Ta5VCN5 (No. 156) by SevenNet-0 (machine-learned potential) (remark: without LO-TO splitting) => highest Γ-point phonon frequency 670 cm^-1
In (I4/mmm) by r2SCAN => average DOS within approximately ±0.2 eV of the Fermi level 0.407 states/eV per atom, ⟨vF⟩ 16.14 10⁵ m/s, orientationally averaged unscreened plasma frequency 10.64 eV, Drude plasma frequency for light polarized in the basal plane 10.44 eV, unscreened plasma frequency along c 11.01 eV, product of resistivity and electron mean free path, averaged over directions 7.477 10⁻¹⁶ Ω m²; vs measured: plasma energy = 10.9 eV (unrestricted Drude plus two-Lorentz fit)
ordered AlP0.5As0.25Sb0.25 (No. 38), +1.5% (001) biaxial strain by PET-OMat-S+D3(BJ) (machine-learned potential) => strain-induced change in total energy 3.301 meV/atom, average in-plane normal stress (+ tensile, − compressive) 1.522 GPa
SiC (Imm2), at 8 GPa by B3LYP => calculated bandgap 1.7 eV; vs measured: SiC (phase not stated) at ambient pressure: band gap = 2.3 eV (298 K, one of two polymorphs)
Ni3AgN (Pm-3m) by HSE06 => net magnetic moment μ 0.3 μB/atom
Pt2B (P63/mmc) by r2SCAN => crystallographic density Dx 17.35 g/cm^3, mean NN distance 2.184 Å, unit cell dimension a 2.931 Å, cell length c 10.32 Å, minimum distance from Pt to any other atom 2.184 Å
YHf2Rh3 (P4/mmm) by r2SCAN => unit cell dimension a 3.243 Å, cell length c 10.44 Å, crystallographic density Dx 11.41 g/cm^3, mean NN distance 2.802 Å
In5Sn (No. 65) by HSE06 => lowest zone-center optical phonon frequency (negative if imaginary) 21.42 cm^-1
NaBeAs (No. 194) by HSE06 => formation energy -0.5 eV atom⁻¹
Pd5GaP (No. 123) by rev-vdW-DF2 => calculated bandgap 0.0 eV
ordered Cd0.25Zn0.75Se0.75Te0.25 (No. 25), -1.2% uniaxial deformation along [010] by HISS+SOC => calculated minimum direct band gap 1.906 eV, strain-induced change in total energy 0.839 meV/atom, applied uniaxial stress (σ > 0 for tension) -0.883 GPa
ilmenite-type ZnTiO3 (No. 148) by LDA+U => volume 10 Å^3/atom
TaRuAs (F-43m), +1.5% biaxial strain in the (111) plane by SCAN => volume 17 Å^3/atom
Zr2Se (No. 194) by GFN1-xTB (tight binding) (remark: doubtful: it relaxed to a cell whose proportions differ from the given one's by over 8%) => average DOS within approximately ±0.2 eV of the Fermi level 3.938 states/eV per atom
Sr3GaO (No. 221) by LDA => formation energy -1.4 eV atom⁻¹
La2ZnGe (Fm-3m) by r2SCAN => volume 26 Å^3/atom